Q: What does DFT (r2SCAN) give for SrAg3Ga4 (space group P4/mmm, tetragonal)?
A: The N(E) within ~0.4 eV of E_F is 0.378 states/eV per atom.

Task: estimate the HISS result for neutral Pt_Hf (site 1 of 2) in a sheet of Hf3PtS8 (36 atoms per supercell).
Answer: computed maximum bandgap in the neighbourhood of the Fermi energy 2.482 eV and computed energy gap between occupied and unoccupied states 2.482 eV

Q: What does rVV10 give for InGaSSe (space group P3m1) (remark: doubtful: the gap is so narrow that the bands may be inverted)?
A: The electron effective mass is 0.18 mₑ.

Q: What does DFT (LDA) give for Sc6Zr2O (space group C2/m, monoclinic)?
A: The N(E) within ~0.2 eV of E_F is 1.499 states/eV per atom.

Task: estimate the MACE-MPA-0 (machine-learned potential) result for BeCd3Te4 (space group I-42m, tetragonal).
Answer: elastic stiffness c44 21.86 GPa, polycrystalline Poisson's ratio ν (Hill average) 0.334, aggregate compressional wave velocity V_P 3.325 km s⁻¹, polycrystalline transverse sound velocity 1.662 km s⁻¹ and Debye temperature Θ_D from the average sound velocity 173.5 K

Q: What does DFT (r2SCAN) give for Fe5Co4 (100) (space group I4/mmm, tetragonal) (film thickness 8.4 Å)?
A: The E_vac − E_F is 3.87 eV.

Task: estimate the DFT-PBEsol result for Sb substituting for Sn (site 2 of 3) in Pb3Sn3SSe5 (space group P3m1) (1 in 12) (remark: doubtful).
Answer: ΔE_sub 0.90 eV

Task: estimate the DFT (r2SCAN) result for LaYBi2 (11-20) (space group R-3m, rhombohedral) (film thickness 4.5 Å).
Answer: E_surf 0.81 J m-2

Q: What does DFT (r2SCAN) give for HgZnS2 (010) (space group Pna21, orthorhombic) (film thickness 11.9 Å)?
A: The E_surf is 0.33 J m-2.

Q: What does HSEsol give for neutral Ag_Au (site 3 of 4) in Au9Ag2Sn (space group P4/mmm, tetragonal) (24 atoms per supercell)?
A: The N(E) within ~0.4 eV of E_F is 0.276 states/eV per atom.

Q: What does r²SCAN+D3(BJ) give for neutral V_Ga (site 2 of 2) in InGaSe2 (space group P3m1, trigonal) (32 atoms per supercell) (remark: doubtful: the moment doesn't fit the electron count, so bands are partly filled on this k-mesh)?
A: The computed maximum bandgap in the neighbourhood of the Fermi energy is 0.493 eV and the computed energy gap between occupied and unoccupied states is 0.000 eV.

Q: What does r²SCAN-L give for CoPd (space group Pmma, orthorhombic)?
A: The N(E) within ~0.4 eV of E_F is 1.040 states/eV per atom, the spin polarization ratio near the Fermi energy is -75.11 % and the maximum spin magnetic moment on a single atom is 1.981 μ_B.
Measurements on Co0.5Pd0.5 (alloy, Fm-3m) find an ordered moment of 1.97 μB (for Co, magnetic diffuse neutron scattering).

Task: estimate the hybrid DFT (HSE06) result for a neutral Ge interstitial in HfNiGe2 (space group P4/nmm) (32-atom cell).
Answer: N(E) within ~0.4 eV of E_F 0.424 states/eV per atom

Task: estimate the DFT-PBEsol result for M'-YTaO4 (space group P2/c).
Answer: atomic volume 12.1 Å³/atom
In the lab, it shows a volume of 12.21 Å³/atom (diffraction).

Task: estimate the DFT (r2SCAN) result for Zr_Fe (site 1 of 2) in iron(II,III) oxide (space group Amm2, orthorhombic) (site fraction 1/18) (remark: doubtful).
Answer: ΔE_sub -5.95 eV

Task: estimate the DFT (r2SCAN) result for CrMnCoSi (110) (space group F-43m, cubic) (film thickness 4.0 Å).
Answer: E_vac − E_F 4.06 eV